We ran DFT (PBE) on rhombohedral LaYAl₂O₆ (R32, No. 155) (+2% uniaxial strain along [0001], other dimensions held) and found that its calculated bandgap is 4.55 eV.
When trigonal Sn₂CdSeTe₂ (P3m1, No. 156) (on the lattice of Sn2GeSeTe2) is calculated with HSE06 hybrid DFT, the calculated bandgap is 0.00 eV.
When trigonal Ga₅AlP₆ (P3m1, No. 156) (+1% uniaxial strain along [1-100]) is calculated with DFT-LDA, the calculated bandgap is 1.14 eV.
We ran LAK on cubic Mo₂Co (Fm3̄m, No. 225) and found that its calculated bandgap is 0.00 eV.
When rhombohedral BaPbF₂Cl₂ (R3̄m, No. 166) is calculated with HSE06@PBE, the calculated bandgap is 5.18 eV.
We ran HSE06@PBE on trigonal Pb₂HgI₆ (P3m1, No. 156) and found that its calculated bandgap is 1.93 eV.
We ran PBE+D3 on rhombohedral BiInSe₂Te (R3m, No. 160) and found that its calculated bandgap is 0.33 eV.
When cubic lanthanum zirconate (Fd3̄m, No. 227) (-0.8% uniaxial strain along [001]) is calculated with HSE06@PBE, the calculated bandgap is 5.66 eV.
We ran GFN1-xTB (tight binding) on HfTi3O8 (C2/m) (+3% biaxial strain in the (100) plane, other dimensions held) and found that its calculated bandgap is 1.37 eV.
We ran LDA (VWN) on orthorhombic Ir₂NiCuAl₄ (Cmmm, No. 65) and found that its calculated bandgap is 0.00 eV.
We ran HSE06 hybrid DFT on stannite copper cadmium tin sulfide (I4̄2m, No. 121) and found that its calculated bandgap is 0.94 eV. Experiment gives it a band gap of 1.39 eV (tetragonal).
When trigonal TaVS₂Se₂ (P3m1, No. 156) (on the lattice of TaReS2Se2) is calculated with r²SCAN+rVV10, the calculated bandgap is 0.00 eV.
When monoclinic CSi₃O₈ (C2/m, No. 12) is calculated with PBE0, the calculated bandgap is 5.89 eV.
We ran mBJ on sillimanite (Al₂SiO₅) and found that its calculated bandgap is 7.15 eV. In the lab, Al2SiO5 (Pnma) shows a band gap of 9.1 eV (single crystal, XPS valence edge plus core-level electron energy loss onset).
We ran LDA (VWN) on trigonal SnSSe (P3m1, No. 156) (+1.6% biaxial strain in the (0001) plane) and found that its calculated bandgap is 0.32 eV. Experiment gives SnSSe (alloy, P-3m1) a band gap of 1.59 eV (nanostructure, diffuse reflectance).
We ran DFT (PBE) on ilmenite-type manganese metagermanate (R3̄, No. 148) and found that its calculated bandgap is 1.13 eV.